Computed values

* TlFePO₄ in C2/c, no. 15: PBE+U volume 16 Å³/atom
* ordered Cd₀.₂Zn₀.₈S in P3m1, no. 156, ε_biax = +2% in the (0001) plane: r²SCAN strain normal to the (0001) plane -1.210 %
* KLaHf₂O₆ in Pmm2, no. 25: PBEsol mean electron effective mass 0.63 m_e
* Mn5C2 in C2/c, -1.5% biaxial strain in the (001) plane: PBE density of states within about 0.4 eV of the Fermi level 1.154 states/eV per atom
* ordered AlAs₀.₅Sb₀.₅ in P3m1, no. 156: HSE06@PBE calculated smallest direct gap 0.928 eV
* Ruddlesden–Popper Sr3Ti2O7 in I4/mmm, +2% biaxial strain in the (001) plane: rigid-ion Morse (force field) volume 13 Å³/atom; vs expt.: unstrained Sr3Ti2O7 (I4/mmm): volume = 12.92 Å³/atom (diffraction)
* NiAl in Pnma: PW91 density of states within about 0.2 eV of the Fermi level 0.381 states/eV per atom
* Ti2Pt2SiGe in P-4m2, -3.6% uniaxial strain along [100]: r²SCAN lowest optical phonon at the zone centre (negative if imaginary) 113.2 cm⁻¹